{"compound": "Au2PdY", "space_group": "No. 59", "method": "r²SCAN", "volume [Å³/atom]": 18.8}
{"compound": "AlNiMn2", "space_group": "No. 119", "method": "r²SCAN", "volume [Å³/atom]": 12.7}
{"compound": "Zn5RhLa2", "space_group": "No. 63", "method": "r²SCAN", "volume [Å³/atom]": 20.0}
{"compound": "Pd6Sr2As", "space_group": "No. 12", "method": "r²SCAN", "volume [Å³/atom]": 19.1}
{"compound": "Sn3CuPd4La2", "space_group": "No. 115", "method": "r²SCAN", "volume [Å³/atom]": 21.8}
{"compound": "C14H16N2S", "space_group": "No. 2", "method": "r2SCAN+rVV10", "volume [Å³/atom]": 9.2}
{"compound": "NdSeS", "space_group": "No. 14", "method": "r²SCAN", "volume [Å³/atom]": 23.4}
{"compound": "Bi5SrO9", "space_group": "No. 1", "method": "r2SCAN+rVV10", "volume [Å³/atom]": 17.1}
{"compound": "PdAl2", "space_group": "Pnma", "method": "r²SCAN", "volume [Å³/atom]": 14.9}
{"compound": "Tc2La2O9", "space_group": "No. 2", "method": "r²SCAN", "volume [Å³/atom]": 13.4}
{"compound": "WCo3", "space_group": "P-6m2", "measured": "WCo3 (P63/mmc): volume = 11.69 Å³/atom (diffraction)", "method": "r²SCAN", "volume [Å³/atom]": 12.3}
{"compound": "HfZrCuIn", "space_group": "P4mm", "method": "r²SCAN", "volume [Å³/atom]": 19.2}